Simulation summary

crystal  space group  system  theory  remark  least direct gap by G0W0 from r2SCAN [eV]  excess of the least direct gap over the band gap by G0W0 from r2SCAN [eV]  experiment
GeLi₂Se₄Zn  I4̄, #82  start: r²SCAN  G0W0 from r2SCAN  -  3.51  0.05  GeLi2Se4Zn (Pc): band gap 2.5 eV (powder, diffuse reflectance)
RbNaSiF6  F-43m  start: r²SCAN  G0W0 from r2SCAN  -  12.67  0.00  -
CdCs₂S₂  Ibam, #72  start: r²SCAN  G0W0 from r2SCAN  -  4.00  0.04  -
SSn  Pmn2₁, #31  -  G0W0 from r2SCAN  -  1.45  0.02  SSn (alpha-SSn, orthorhombic Pnma): smallest direct gap 1.39 eV (single crystal, 27 K, spectroscopic ellipsometry)
CsLi₂S₄Ta  Ama2, #40  start: r²SCAN  G0W0 from r2SCAN  -  4.93  0.11  -
Al₂H₃Rb₂  C2/m, #12  start: r²SCAN  G0W0 from r2SCAN  -  1.36  0.02  -
CsSrBi  P4/nmm  start: r²SCAN  G0W0 from r2SCAN  -  1.92  0.08  -
PbBiTe4  P-3m1  start: r²SCAN  G0W0 from r2SCAN  -  0.79  0.00  -
Cl₆Cs₃In  P2₁/c, #14  start: r²SCAN  G0W0 from r2SCAN  -  7.14  0.13  -
Cl₃RbSr  R3̄, #148  start: r²SCAN  G0W0 from r2SCAN  -  8.51  0.00  -
F₃Sc  Pm3̄m, #221  start: r²SCAN  G0W0 from r2SCAN  -  12.20  0.52  -
CdLu₂Te₄  Fd3̄m, #227  start: r²SCAN  G0W0 from r2SCAN  -  1.11  0.00  -
KHgO  I4/mmm  start: r²SCAN  G0W0 from r2SCAN  -  3.05  0.29  -
Cl₃PZn₃  Pm, #6  -  G0W0 from r2SCAN  -  3.33  0.00  -
Pr2SnS5  Pbam  -  G0W0 from r2SCAN  4f levels left out  0.82  0.13  -
cubic perovskite O₃SnTi  -  -  G0W0 from r2SCAN  -  2.33  0.05  -
ZnB2O4  R-3  start: r²SCAN  G0W0 from r2SCAN  -  8.33  0.21  -
NdNbO4  C2/c  -  G0W0 from r2SCAN  4f levels left out  5.89  0.06  -
Bi₂Br₄O₂Pt  C2/m, #12  start: r²SCAN  G0W0 from r2SCAN  -  2.54  0.04  -
MgRb₂S₄Si  I4̄2m, #121  start: r²SCAN  G0W0 from r2SCAN  -  5.84  0.07  -
PdTeS  P21  start: r²SCAN  G0W0 from r2SCAN  -  1.24  0.14  -
Rb2SeS4  C2/m  -  G0W0 from r2SCAN  -  2.93  0.15  -
MgS4  C2  -  G0W0 from r2SCAN  -  4.07  0.43  -
Li₃O₄V  Pmn2₁, #31  start: r²SCAN  G0W0 from r2SCAN  -  7.05  0.07  optical gap 3.87 eV (single crystal, UV-visible transmission edge)